Simulation summary

[optB88-vdW] rutile IrO₂: cell volume per atom = 10.8 A^3/atom [lab value: volume 10.68 Å³/atom (diffraction)]